Q: What does PET-OMAD-S (machine-learned potential) give for CaGe in Cmcm?
A: The volume is 24.0 Å³/atom.

Task: estimate the DFT (r2SCAN) result for rhombohedral GaLaO3 (-1% axial strain in the [0001] direction).
Answer: volume 11.8 Å³/atom
As measured, unstrained GaLaO3 (R-3c) has a volume of 11.91 Å³/atom (diffraction).

Task: estimate the DFT (r2SCAN) result for Mg2ZnO3 in P4/nmm (+1.5% uniaxial strain along [100]).
Answer: volume 9.5 Å³/atom

Task: estimate the HISS result for AlB2-type HfB2.
Answer: volume 9.8 Å³/atom
As measured, it has a volume of 9.90 Å³/atom (diffraction).

Q: What does HISS give for ZnNbHfC in P-3m1?
A: The volume is 15.5 Å³/atom.

Task: estimate the DFT (r2SCAN) result for Si4C3Ge in P-43m (-0.5% equibiaxial strain in (001)).
Answer: volume 12.6 Å³/atom

Task: estimate the HISS result for Ag2SCl6 in C2/m.
Answer: volume 23.9 Å³/atom

Q: What does PET-OMat-S (machine-learned potential) give for V3W in Fm-3m?
A: The volume is 14.1 Å³/atom.